Q: What does r2SCAN+rVV10 with HSE06 band edges give for chlorine replacing oxygen in Te2SO7 (space group Pmn2_1, #31) (on the 2a site, fractional coordinates 0, 0.71, 0.33) (remark: The perfect crystal gains by a distortion that a defect or a carrier set off in another calculation, so it is probably unstable at 0 K, and these numbers are for the undistorted form)?
A: The E(-1/+1) - E_VBM is 2.78 eV and the E_CBM - E(-1/+1) is 1.67 eV.

Q: What does r2SCAN give for a neutral vacancy on the oxygen sublattice in SrPd3O4 (space group Pm-3n, #223) (O-rich conditions)?
A: The energy of formation is 3.50 eV.

Task: estimate the r2SCAN+rVV10 result for Li3VO4·8H2O (space group P1, #1).
Answer: shortest O–H bond length 0.99 Å, shortest V–O bond length 1.71 Å and shortest Li–O bond length 1.92 Å

Task: estimate the r2SCAN result for the (01-12) facet of BaNb2V2O11 (space group R-3m, #166) (top layer a half-occupied layer of O, then O).
Answer: occupied surface-state level above the bulk VBM 0.81 eV and directionally averaged tensile surface stress -1.3 N/m

Task: estimate the r2SCAN+rVV10 result for the (01-12) facet of potassium hexachlorocadmate (space group R-3c, #167) (top layer a half-occupied layer of K, then Cl).
Answer: surface formation energy 0.35 J/m^2

Q: What does r2SCAN give for O migration by the interstitial mechanism in Ir (space group Fm-3m) (fcc)?
A: The Em (3D) is 2.55 eV.

Task: estimate the r2SCAN result for the (001) surface of HfTi5C5 (space group C2/m) (ending in Ti over TiC and, on the other side, ending in TiC over C).
Answer: mean surface energy γ 2.60 J/m^2 and average isotropic surface stress (positive = tensile) 0.5 N/m

Q: What does r2SCAN+U give for the (010) facet of MgMnGe2O6 (space group C2/c, #15) (top layer MgO2, then MnGe2O2)?
A: The Mn magnetic moment (topmost sites, within atomic spheres) is 4.04 μB.

Q: What does r2SCAN give for H migration by the interstitial mechanism in HfO2 (space group P21/c) (monoclinic, charge -1) (remark: The r2SCAN search in the smaller supercell gave a path whose top lies 0.5 eV above this path's highest saddle in that same cell)?
A: The 2D migration barrier in the (1 0 0) plane is 1.63 eV and the three-dimensional diffusion barrier (upper limit) is 2.07 eV.

Task: estimate the r2SCAN+rVV10 result for the (110) facet of Ag2MnAlSe4 (space group I-4, #82) (top layer a half-occupied layer of Se, then AgAl and, on the other side, top layer a half-occupied layer of Se, then Se and AgMn).
Answer: mean surface energy γ 0.62 J/m^2 and average isotropic surface stress (positive = tensile) 0.2 N/m

Q: What does r2SCAN on a learned potential's paths give for V_N migration in Mo3N2 (space group R-3m, #166) (path: the easiest that leads in all three directions)?
A: The 3D migration barrier is 4.58 eV.

Q: What does r2SCAN give for SrBiO3 (space group C2/m, #12)?
A: The atomic volume is 15.6 Å^3/atom.
Experiment gives SrBiO3 (P21/c) a volume of 15.38 Å³/atom (diffraction).